{"formula": "h-BN-type magnesium oxide(11-20) surface", "case": "t_film = 10.5 Å", "measured": "MgO (Fm-3m): electron affinity = 0.85 eV", "xc": "GGA-PBE", "E_vac − E_CBM [eV]": 2.16}
{"formula": "zinc-blende aluminum nitride(110) surface", "case": "t_film = 15.5 Å", "xc": "r²SCAN", "surface formation energy [J/m²]": 2.54}
{"formula": "HZO (HfZrO4)", "sg": "C2/m", "case": "(100)-oriented surface, t_film = 11.8 Å", "xc": "GGA-PBE", "remark": "doubtful: the cell's symmetry or starting geometry may have kept it from a lower structure", "mean nearest-neighbor separation [Å]": 2.150, "film thickness t from the outermost nuclear positions [Å]": 10.44, "shortest interatomic contact [Å]": 2.119}
{"formula": "HfZrS2Te2", "case": "two-dimensional crystal", "xc": "HSE", "remark": "doubtful: the step to a band edge, which was taken from another method's bands, may not hold here", "work function Φ [eV]": 4.97}
{"formula": "hexagonal close-packed osmium", "measured": "a = 2.734, c = 4.32 Å (hcp), density = 22.48 g/cm³ (directly measured)", "xc": "GGA-PBEsol", "a [Å]": 2.728, "c-axis lattice parameter [Å]": 4.314, "volumetric mass density [g/cm^3]": 22.72, "mean nearest-neighbor separation [Å]": 2.671, "shortest interatomic contact [Å]": 2.671}
{"formula": "CsK2Na", "sg": "P4/mmm", "xc": "GGA-PBE", "average volume per atom [A^3/atom]": 73.6}
{"formula": "Pb2SnSe2Te(010) surface", "sg": "Imm2", "case": "t_film = 12.4 Å", "xc": "AM05", "remark": "doubtful: it includes the strain energy of another functional's geometry", "surface formation energy [J/m²]": 0.15}
{"formula": "boron nitride (BN)", "case": "(110)-oriented slab, ~9 Å thick", "xc": "r²SCAN", "E_vac − E_CBM [eV]": 4.01}
{"formula": "CoRh2Al3", "sg": "P-3m1", "xc": "SevenNet-0 (machine-learned potential)", "modulus of rigidity (Hill average) [GPa]": 39.45, "aggregate Young's modulus Y (VRH) [GPa]": 110.4, "frequency of the highest optical mode at Γ in the computed cell [1/cm]": 279.8, "enthalpy of mixing ΔH_mix from the Pm-3m end members CoAl and RhAl [meV per atom]": 8.033, "Hill-averaged Poisson ratio": 0.399, "polycrystalline longitudinal sound velocity [km/s]": 5.646}
{"formula": "CdZnSe2(11-20) surface", "sg": "P3m1", "case": "t_film = 8.1 Å", "xc": "PW91+U", "remark": "doubtful: it includes the strain energy of another functional's geometry", "surface formation energy [J/m²]": 0.20}
{"formula": "Ba2SnPbZr4O12", "sg": "Amm2", "xc": "r²SCAN", "calculated energy band gap [eV]": 3.23}
{"formula": "Ti4AuZn", "sg": "C2/m", "xc": "PET-OMat-S (machine-learned potential)", "formation energy [eV/atom]": -0.28}
{"formula": "lonsdaleite (C)", "sg": "P63/mmc", "case": "(10-10) surface, 10.8 Å film, hydrogen-capped", "xc": "GGA-PBEsol", "E_vac − E_CBM [eV]": 0.86}
{"formula": "ZnCdIn4O8", "sg": "F-43m", "xc": "GGA-PBE", "average volume per atom [A^3/atom]": 13.8}
{"formula": "Mo4SSe3Te4", "sg": "P3m1", "case": "neutral Mo_Se center (site 3 of 3), 48 atoms/cell", "xc": "GGA-PBEsol", "calculated energy gap between occupied and unoccupied states [eV]": 0.000}
{"formula": "SnPtS4", "sg": "P2/m", "xc": "rev-vdW-DF2", "frequency of the lowest Γ-point optical mode (negative values denote imaginary frequencies) [1/cm]": 100.2}
{"formula": "K6Si2O7", "sg": "P2_1/c", "case": "neutral V_K center (site 2 of 3), 30 atoms/cell", "xc": "LDA", "total magnetization of the cell [μB]": 0.997, "highest spin moment of any atom [μB]": 0.088}
{"formula": "Ba2TiNbO6", "sg": "P4/mmm", "case": "neutral H_i center, 30-atom host supercell, chemical potentials taken from the elemental phases", "xc": "MACE-MPA-0 (machine-learned potential)", "ΔEf [eV]": 0.92}
{"formula": "Al5P2As3", "sg": "I-4m2", "xc": "r²SCAN", "a [Å]": 3.956, "c-axis lattice parameter [Å]": 27.95, "volumetric mass density [g/cm^3]": 3.200, "mean nearest-neighbor separation [Å]": 2.417, "shortest interatomic contact [Å]": 2.388}
{"formula": "AgGaS2", "case": "(110) film, about 8 Å thick (on the ordered crystal's own axes), with O for the outermost S", "xc": "GGA-PBE", "mean nearest-neighbor separation [Å]": 2.168, "distance between the outermost atomic planes [Å]": 5.937, "distance from a substituted site to the nearest host atom in the film [Å]": 1.761}
{"formula": "β-InSe", "sg": "P63/mmc", "case": "sheet, 2 layers", "measured": "bulk InSe (P63/mmc): band gap = 1.27 eV (300 K, optical absorption)", "xc": "HSE06@PBE", "calculated lowest direct band-gap energy E_dir [eV]": 1.723}
{"formula": "TiBr3Cl", "sg": "C2", "xc": "r²SCAN+D3(BJ)", "harmonic mean of the directional hole effective masses [m_e]": 1.092, "enthalpy of mixing ΔH_mix from the C2/c end members TiCl4 and TiBr4 [meV per atom]": 3.235}
{"formula": "indium antimonide (InSb)", "sg": "Cmc2_1", "case": "Ti_In center, 6.25% Ti-doped, under +3.6% (11-20) epitaxial strain", "xc": "HSE", "total magnetization of the cell [μB]": 1, "highest spin moment of any atom [μB]": 0.535}
{"formula": "Ti9Se2", "sg": "Pbam", "xc": "GGA-PBEsol", "density of states within about 0.4 eV of the Fermi energy [states/eV per atom]": 1.143}
{"formula": "GeSb2S2Te2", "sg": "R3m", "case": "neutral V_Sb center (next to 6 Te), 28-atom host supercell, chemical potentials taken from the elemental phases", "xc": "MACE-MPA-0 (machine-learned potential)", "remark": "doubtful: it includes the strain energy of another functional's geometry", "ΔEf [eV]": 0.51}
{"formula": "Rh3Se8", "sg": "R-3", "xc": "GGA-PBE", "density of states within about 0.4 eV of the Fermi energy [states/eV per atom]": 0.298}
{"formula": "tetragonal WSi2", "sg": "I4/mmm", "case": "(100) surface, 6.5 Å film", "xc": "GGA-PBE", "surface formation energy [J/m²]": 2.70}
{"formula": "Ni4InSb", "sg": "P-6m2", "xc": "PET-OMat-S (machine-learned potential)", "remark": "without LO-TO splitting", "highest-frequency Γ mode without LO–TO splitting [1/cm]": 247}
{"formula": "InGaN2", "sg": "R3m", "case": "(11-20) surface, 5.1 Å film", "xc": "MACE-MPA-0+D3(BJ) (machine-learned potential)", "surface formation energy [J/m²]": 1.62}
{"formula": "B1 zirconium carbide(110) surface", "case": "t_film = 9.9 Å", "xc": "GGA-PBEsol", "density of states within about 0.2 eV of the Fermi energy [states/eV per atom]": 0.335}
{"formula": "GeSiN2O(010) surface", "sg": "Cc", "case": "t_film = 8.5 Å", "xc": "GGA-PBEsol", "calculated lowest direct band-gap energy E_dir [eV]": 2.398}
{"formula": "ilmenite-type MgGeO3", "sg": "R-3", "case": "(11-20) surface, 5.0 Å film", "xc": "LDA", "ionization energy [eV]": 7.08}